C₁₂H₁₁Cl₃CoN₆ (P1̄, triclinic), at 1 GPa | r2SCAN+SOC | largest spin moment on one atom 2.556 μB | largest orbital moment on one atom, in size 0.088 μB
Cl₃V (C2/m, monoclinic) | r2SCAN+D3(BJ) | largest spin moment on one atom 1.814 μB
double perovskite Ba₂MnO₆W (Fm3̄m, cubic) | vdW-DF-cx (remark: not the ground state) | largest spin moment on one atom 4.417 μB; vs measured: ordered moment = 4.5 μB (cubic double perovskite, for Mn, 2 K, neutron powder diffraction)
FeGaO3 (P63/mmc), spins up-up-down-down | r2SCAN-L | largest spin moment on one atom 4.053 μB | energy relative to the parallel start -1.574 meV per Fe atom; vs measured: FeGaO3 (Pc2_1n, Pna21): ordered moment = 3.9 μB (for Fe, Fe1 site)
AgGdO₂ (P6₃/mmc, hexagonal) | PBEsol | largest spin moment on one atom 6.763 μB
Cs₂CuF₆Tl (Fm3̄m, cubic) | MS1 | largest spin moment on one atom 1.127 μB
CrVO4-type O₄PV (Cmcm, orthorhombic), spins up-up-down-down | LDA | largest spin moment on one atom 1.775 μB | energy relative to the parallel start -10.39 meV per V atom; vs measured: O4PV (Cmcm): ordered moment = 0.8 μB (for V, at 2 K, by neutron diffraction, on a powder)
cubic perovskite F₃KNi | PBE0 | largest spin moment on one atom 1.709 μB; vs measured: ordered moment = 1.9 μB (perovskite, for Ni, neutron diffraction)